According to MACE-MPA-0 (machine-learned potential), Zn4TeSe3 (Cm, No. 8) has a Voigt-Reuss-Hill Poisson ratio ν_VRH of 0.248, a longitudinal sound velocity vl (polycrystalline) of 2.616 km s⁻¹, a transverse wave speed cT in a polycrystalline solid of 1.515 km s⁻¹ and a Debye temperature (elastic) of 163.2 K. At the vdW-DF-cx level, ScTaAl4 (F-43m) shows a Voigt-Reuss-Hill Poisson ratio ν_VRH of 0.187, a longitudinal sound velocity vl (polycrystalline) of 6.699 km s⁻¹, a transverse wave speed cT in a polycrystalline solid of 4.158 km s⁻¹ and a Debye temperature (elastic) of 535.8 K. In the lab, LuCu4In (F-43m) shows a Debye temperature of 305 K (calorimetric, relaxation calorimetry). According to BEEF-vdW, LuCu4In (F-43m, No. 216) has a Voigt-Reuss-Hill Poisson ratio ν_VRH of 0.269, a longitudinal sound velocity vl (polycrystalline) of 4.185 km s⁻¹, a transverse wave speed cT in a polycrystalline solid of 2.354 km s⁻¹ and a Debye temperature (elastic) of 310.3 K. At the vdW-DF2 level, BaSrSn (F-43m, No. 216) shows a Voigt-Reuss-Hill Poisson ratio ν_VRH of 0.274, a longitudinal sound velocity vl (polycrystalline) of 3.039 km s⁻¹, a transverse wave speed cT in a polycrystalline solid of 1.697 km s⁻¹ and a Debye temperature (elastic) of 153.7 K. According to r2SCAN, Ca2PtBi3 (R32, No. 155) has a Voigt-Reuss-Hill Poisson ratio ν_VRH of 0.383, a longitudinal sound velocity vl (polycrystalline) of 2.121 km s⁻¹, a transverse wave speed cT in a polycrystalline solid of 0.923 km s⁻¹ and a Debye temperature (elastic) of 98.35 K. According to PBEsol, LaPtSb (F-43m) has a Voigt-Reuss-Hill Poisson ratio ν_VRH of 0.347, a longitudinal sound velocity vl (polycrystalline) of 3.798 km s⁻¹, a transverse wave speed cT in a polycrystalline solid of 1.840 km s⁻¹ and a Debye temperature (elastic) of 208.4 K. At the PBEsol level, MgAu2Sn (Pm, No. 6) shows a Voigt-Reuss-Hill Poisson ratio ν_VRH of 0.379, a longitudinal sound velocity vl (polycrystalline) of 3.224 km s⁻¹, a transverse wave speed cT in a polycrystalline solid of 1.421 km s⁻¹ and a Debye temperature (elastic) of 176.7 K. At the MACE-MPA-0 (machine-learned potential) level, Ca3SbCl3 (Pm-3m, No. 221) shows a Voigt-Reuss-Hill Poisson ratio ν_VRH of 0.227, a longitudinal sound velocity vl (polycrystalline) of 4.854 km s⁻¹, a transverse wave speed cT in a polycrystalline solid of 2.884 km s⁻¹ and a Debye temperature (elastic) of 303.0 K. According to LDA, half-Heusler HfCoBi has a Voigt-Reuss-Hill Poisson ratio ν_VRH of 0.280, a longitudinal sound velocity vl (polycrystalline) of 4.353 km s⁻¹, a transverse wave speed cT in a polycrystalline solid of 2.408 km s⁻¹ and a Debye temperature (elastic) of 302.1 K. At the PBEsol level, Ti4BN3 (Pm-3m) shows a Voigt-Reuss-Hill Poisson ratio ν_VRH of 0.219, a longitudinal sound velocity vl (polycrystalline) of 9.957 km s⁻¹, a transverse wave speed cT in a polycrystalline solid of 5.975 km s⁻¹ and a Debye temperature (elastic) of 924.0 K. At the HSE06 level, ZrFeIrIn (F-43m, No. 216) shows a Voigt-Reuss-Hill Poisson ratio ν_VRH of 0.249, a longitudinal sound velocity vl (polycrystalline) of 5.447 km s⁻¹, a transverse wave speed cT in a polycrystalline solid of 3.148 km s⁻¹ and a Debye temperature (elastic) of 411.5 K. At the PBEsol level, TiNbWCu (Pmmm, No. 47) shows a Voigt-Reuss-Hill Poisson ratio ν_VRH of 0.337, a longitudinal sound velocity vl (polycrystalline) of 5.218 km s⁻¹, a transverse wave speed cT in a polycrystalline solid of 2.585 km s⁻¹ and a Debye temperature (elastic) of 348.6 K. At the PBEsol level, LiTiRhPb (F-43m, No. 216) shows a Voigt-Reuss-Hill Poisson ratio ν_VRH of 0.334, a longitudinal sound velocity vl (polycrystalline) of 4.485 km s⁻¹, a transverse wave speed cT in a polycrystalline solid of 2.241 km s⁻¹ and a Debye temperature (elastic) of 298.6 K. According to PBEsol, VWAuPt (Pmmm, No. 47) has a Voigt-Reuss-Hill Poisson ratio ν_VRH of 0.305, a longitudinal sound velocity vl (polycrystalline) of 4.920 km s⁻¹, a transverse wave speed cT in a polycrystalline solid of 2.604 km s⁻¹ and a Debye temperature (elastic) of 352.4 K. At the PBEsol level, BaPdF6 (Fm-3m) shows a Voigt-Reuss-Hill Poisson ratio ν_VRH of 0.350. According to PBEsol, ZrCuAuZn (F-43m, No. 216) has a Voigt-Reuss-Hill Poisson ratio ν_VRH of 0.416, a longitudinal sound velocity vl (polycrystalline) of 4.073 km s⁻¹, a transverse wave speed cT in a polycrystalline solid of 1.542 km s⁻¹ and a Debye temperature (elastic) of 206.8 K. At the PBEsol level, Cu3Au-type ZrPt3 shows a Voigt-Reuss-Hill Poisson ratio ν_VRH of 0.297, a longitudinal sound velocity vl (polycrystalline) of 4.822 km s⁻¹, a transverse wave speed cT in a polycrystalline solid of 2.592 km s⁻¹ and a Debye temperature (elastic) of 342.2 K. According to PBEsol, AgTaPt2 (Pmm2) has a Voigt-Reuss-Hill Poisson ratio ν_VRH of 0.353, a longitudinal sound velocity vl (polycrystalline) of 4.365 km s⁻¹, a transverse wave speed cT in a polycrystalline solid of 2.083 km s⁻¹ and a Debye temperature (elastic) of 277.9 K. At the PBEsol level, Y6Al2C (Fm-3m, No. 225) shows a Voigt-Reuss-Hill Poisson ratio ν_VRH of 0.209, a longitudinal sound velocity vl (polycrystalline) of 5.229 km s⁻¹, a transverse wave speed cT in a polycrystalline solid of 3.171 km s⁻¹ and a Debye temperature (elastic) of 359.2 K. According to PBEsol, MgSiF6 (Fm-3m, No. 225) has a Voigt-Reuss-Hill Poisson ratio ν_VRH of 0.271, a longitudinal sound velocity vl (polycrystalline) of 7.514 km s⁻¹, a transverse wave speed cT in a polycrystalline solid of 4.214 km s⁻¹ and a Debye temperature (elastic) of 604.2 K. Measurements on GaN (P63mc) at ambient pressure find a Poisson's ratio of 0.18 (single crystal, 298 K), a longitudinal speed of sound of 7.799 km/s (single crystal, average of measured single-crystal elastic constants) and a transverse speed of sound of 4.444 km/s (single crystal, average of measured single-crystal elastic constants). Measurements on GaN (wurtzite, P63mc) at ambient pressure find a Debye temperature of 600 K. At the PBEsol level, zincblende GaN (12 GPa) shows a Voigt-Reuss-Hill Poisson ratio ν_VRH of 0.305, a longitudinal sound velocity vl (polycrystalline) of 7.677 km s⁻¹, a transverse wave speed cT in a polycrystalline solid of 4.068 km s⁻¹ and a Debye temperature (elastic) of 613.6 K. According to PBEsol, BaSr2CaZn (P4/mmm, No. 123) has a Voigt-Reuss-Hill Poisson ratio ν_VRH of 0.292, a longitudinal sound velocity vl (polycrystalline) of 2.987 km s⁻¹, a transverse wave speed cT in a polycrystalline solid of 1.619 km s⁻¹ and a Debye temperature (elastic) of 151.1 K. At the PBEsol level, vacancy-ordered double perovskite Cs2GeCl6 shows a Voigt-Reuss-Hill Poisson ratio ν_VRH of 0.272, a longitudinal sound velocity vl (polycrystalline) of 2.411 km s⁻¹, a transverse wave speed cT in a polycrystalline solid of 1.349 km s⁻¹ and a Debye temperature (elastic) of 144.6 K. According to PBEsol, CoRu3Pd4Si4 (I-42m, No. 121) has a Voigt-Reuss-Hill Poisson ratio ν_VRH of 0.408, a longitudinal sound velocity vl (polycrystalline) of 5.295 km s⁻¹, a transverse wave speed cT in a polycrystalline solid of 2.084 km s⁻¹ and a Debye temperature (elastic) of 293.3 K. At the r2SCAN level, SrYIr4 (F-43m) shows a Voigt-Reuss-Hill Poisson ratio ν_VRH of 0.346, a longitudinal sound velocity vl (polycrystalline) of 4.378 km s⁻¹, a transverse wave speed cT in a polycrystalline solid of 2.124 km s⁻¹ and a Debye temperature (elastic) of 269.3 K. According to PBEsol, V6CuNi (Pm-3) has a Voigt-Reuss-Hill Poisson ratio ν_VRH of 0.300, a longitudinal sound velocity vl (polycrystalline) of 6.854 km s⁻¹, a transverse wave speed cT in a polycrystalline solid of 3.662 km s⁻¹ and a Debye temperature (elastic) of 526.3 K. Measurements on CsBr (Pm-3m) find a Poisson's ratio of 0.263 (298 K, adiabatic, Hill average of single-crystal elastic constants, ultrasonic), a longitudinal speed of sound of 2.464 km/s (CsCl structure, polycrystal, derived from elastic constants and density, VRH average), a transverse speed of sound of 1.413 km/s (CsCl type, single crystal, 286 K, Hill average of single-crystal constants, ultrasonic pulse) and a Debye temperature of 123 K (CsCl structure, 298 K, from Debye-Waller factors, X-ray/neutron diffraction or Mossbauer). At the LDA level, B2 CsBr shows a Voigt-Reuss-Hill Poisson ratio ν_VRH of 0.258, a longitudinal sound velocity vl (polycrystalline) of 2.743 km s⁻¹, a transverse wave speed cT in a polycrystalline solid of 1.567 km s⁻¹ and a Debye temperature (elastic) of 158.0 K. At the HSE06 level, Zr4AlN3 (Pm-3m, No. 221) shows a Voigt-Reuss-Hill Poisson ratio ν_VRH of 0.256, a longitudinal sound velocity vl (polycrystalline) of 7.165 km s⁻¹, a transverse wave speed cT in a polycrystalline solid of 4.102 km s⁻¹ and a Debye temperature (elastic) of 563.8 K. At the PBEsol level, Li2CaSi (F-43m, No. 216) shows a Voigt-Reuss-Hill Poisson ratio ν_VRH of 0.297, a longitudinal sound velocity vl (polycrystalline) of 5.826 km s⁻¹, a transverse wave speed cT in a polycrystalline solid of 3.128 km s⁻¹ and a Debye temperature (elastic) of 387.9 K. At the PBEsol level, Zr3Ga (Pm-3n, No. 223) shows a Voigt-Reuss-Hill Poisson ratio ν_VRH of 0.283, a longitudinal sound velocity vl (polycrystalline) of 5.075 km s⁻¹, a transverse wave speed cT in a polycrystalline solid of 2.792 km s⁻¹ and a Debye temperature (elastic) of 341.0 K. At the PBEsol level, CsCl-type VRu shows a Voigt-Reuss-Hill Poisson ratio ν_VRH of 0.353, a longitudinal sound velocity vl (polycrystalline) of 6.420 km s⁻¹, a transverse wave speed cT in a polycrystalline solid of 3.058 km s⁻¹ and a Debye temperature (elastic) of 434.3 K. At the r2SCAN level, K2ScRuO6 (Fm-3m) shows a Voigt-Reuss-Hill Poisson ratio ν_VRH of 0.247, a longitudinal sound velocity vl (polycrystalline) of 7.899 km s⁻¹, a transverse wave speed cT in a polycrystalline solid of 4.580 km s⁻¹ and a Debye temperature (elastic) of 649.6 K.